Formula; Symmetry; System; Functional; Remark; Result; experiment
GdV2O4; I41/amd; -; DFT-PBEsol; not the ground state; "density of states within about 0.4 eV of the Fermi level 0.589 states/eV per atom; spin polarisation near the Fermi level 13.70 %; largest spin moment on one atom 6.800 μB"; -
2Ha-Se2Ta; -; Ga-on-Ta substitution, on 1 of 8 sublattice sites; vdW-DF; doubtful: the cells may differ in a second way, such as a distortion that only some of them made, so their differences needn't come from the stated change; density of states within about 0.4 eV of the Fermi level 0.597 states/eV per atom; -
Nb5Ta4; P-3m1, trigonal; Hf-on-Ta substitution (next to 8 Nb), on 1 of 16 sublattice sites; DFT (r2SCAN); -; density of states within about 0.4 eV of the Fermi level 1.339 states/eV per atom; -
CuGe3Pt4Y2; P-4m2, tetragonal; -; SG4; -; density of states within about 0.4 eV of the Fermi level 0.552 states/eV per atom; -
CoPdV2; P4/mmm, tetragonal; Cd-on-Pd substitution, on 1 of 8 sublattice sites; r²SCAN+SOC; -; density of states within about 0.4 eV of the Fermi level 0.981 states/eV per atom; -
HfPt4Se10; P-3m1, trigonal; -; HSE12; -; density of states within about 0.4 eV of the Fermi level 0.056 states/eV per atom; -
AuBi2Zr6; P31m, trigonal; Nb-on-Zr substitution (11-fold site), on 1 of 18 sublattice sites; DFT (r2SCAN); -; density of states within about 0.4 eV of the Fermi level 0.640 states/eV per atom; -
Br4Cs2I2Ta; I4/mmm, tetragonal; -; TM; -; density of states within about 0.4 eV of the Fermi level 0.750 states/eV per atom; -
C5MoTa2Zr2; C2/m, monoclinic; neutral missing Zr atom, 30-atom supercell; MGGAC; -; density of states within about 0.4 eV of the Fermi level 0.259 states/eV per atom; -
Al2NP; P-4m2, tetragonal; neutral interstitial Cu, 32-atom supercell; DFT (r2SCAN); -; density of states within about 0.4 eV of the Fermi level 0.071 states/eV per atom; -
Co2Fe13Ni; P4/mmm, tetragonal; -; r²SCAN+rVV10; -; "density of states within about 0.4 eV of the Fermi level 0.479 states/eV per atom; spin polarisation near the Fermi level -44.15 %; largest spin moment on one atom 2.886 μB"; -
AgCsF3; I4/mcm, tetragonal; -; DFT (LDA); -; density of states within about 0.4 eV of the Fermi level 0.253 states/eV per atom; -
Al3Hf2Ti2; Cmmm, orthorhombic; Sc-on-Hf substitution, on 1 of 8 sublattice sites; r²SCAN+D3(BJ)-ATM; -; density of states within about 0.4 eV of the Fermi level 0.591 states/eV per atom; -
Hf3NZn3; Fd-3m, cubic; In-on-Hf substitution, on 1 of 12 sublattice sites; DFT-PBEsol; -; density of states within about 0.4 eV of the Fermi level 0.533 states/eV per atom; -
La4Te2SeS; P2/m; neutral O interstitial, 32-atom cell; DFT (r2SCAN); -; density of states within about 0.4 eV of the Fermi level 0.503 states/eV per atom; -
Cu2HgS2SnTe2; C2, monoclinic; Zn-on-Cu substitution, on 1 of 8 sublattice sites; r²SCAN+SOC; -; density of states within about 0.4 eV of the Fermi level 0.215 states/eV per atom; -
FeAl; Pm-3m; -; DFT (LDA); -; "density of states within about 0.4 eV of the Fermi level 1.263 states/eV per atom; spin polarisation near the Fermi level -45.05 %; largest spin moment on one atom 0.620 μB"; ordered moment = 0 μB (for Fe)
Li3MgPd18W2; I4mm, tetragonal; -; DFT (r2SCAN); -; "density of states within about 0.4 eV of the Fermi level 0.744 states/eV per atom; energy of mixing from Mg2WPd9 and Li2WPd9 in the P4/mmm structure 2.875 meV/atom"; -
Al3Co4Ni; Cmmm, orthorhombic; -; DFT (r2SCAN); -; "density of states within about 0.4 eV of the Fermi level 0.495 states/eV per atom; spin polarisation near the Fermi level -1.23 %; largest spin moment on one atom 0.793 μB"; -
Al3AsNSb; Cm, monoclinic; -; DFT (r2SCAN); -; density of states within about 0.4 eV of the Fermi level 0.178 states/eV per atom; -
ordered Ta0.5Nb0.5Zn3; P4/mmm, tetragonal; -; HSEsol; -; density of states within about 0.4 eV of the Fermi level 0.280 states/eV per atom; -
PoTi; P63/mmc, hexagonal; (11-20) surface plane, 7.4 Å slab; DFT-PBEsol; -; density of states within about 0.4 eV of the Fermi level 1.088 states/eV per atom; -
Fe2PdRh; P4/mmm, tetragonal; Au-on-Pd substitution, on 1 of 8 sublattice sites; hybrid DFT (HSE06); -; "density of states within about 0.4 eV of the Fermi level 0.347 states/eV per atom; net spin moment of the cell 0.001 μB; largest spin moment on one atom 3.643 μB"; -
AlC3Zr4; P63/mmc, hexagonal; neutral native C interstitial, 48-atom supercell; DFT (r2SCAN); -; density of states within about 0.4 eV of the Fermi level 0.233 states/eV per atom; -
Ag3Al2Cu; P3m1, trigonal; Si-on-Al substitution (site 2 of 2), on 1 of 8 sublattice sites; DFT (LDA); -; density of states within about 0.4 eV of the Fermi level 0.316 states/eV per atom; -
V11W2; R-3m; neutral V vacancy (6-fold site), 52-atom cell; SG4; -; density of states within about 0.4 eV of the Fermi level 1.073 states/eV per atom; -
CGaTi2 MAX phase; -; Se-on-C substitution, on 1 of 8 sublattice sites; optB88-vdW; -; density of states within about 0.4 eV of the Fermi level 0.453 states/eV per atom; -
SnGe; R3m; neutral Ge vacancy (site 3 of 7), 42-atom cell; DFT-PBEsol; -; density of states within about 0.4 eV of the Fermi level 0.222 states/eV per atom; -
Cl5O2Y2; Cmmm, orthorhombic; -; hybrid DFT (HSE06); -; density of states within about 0.4 eV of the Fermi level 0.922 states/eV per atom; -
Br6Cs2Ta; Fm-3m, cubic; neutral missing Ta atom, 36-atom supercell; DFT (LDA); -; density of states within about 0.4 eV of the Fermi level 0.514 states/eV per atom; -
SbSi2Te3Y6; P-1, triclinic; neutral missing Te atom (site 2 of 2), 36-atom supercell; DFT-PBEsol; -; density of states within about 0.4 eV of the Fermi level 0.331 states/eV per atom; -
YZn2Al2; I4/mmm; -; hybrid DFT (HSE06); -; density of states within about 0.4 eV of the Fermi level 0.224 states/eV per atom; -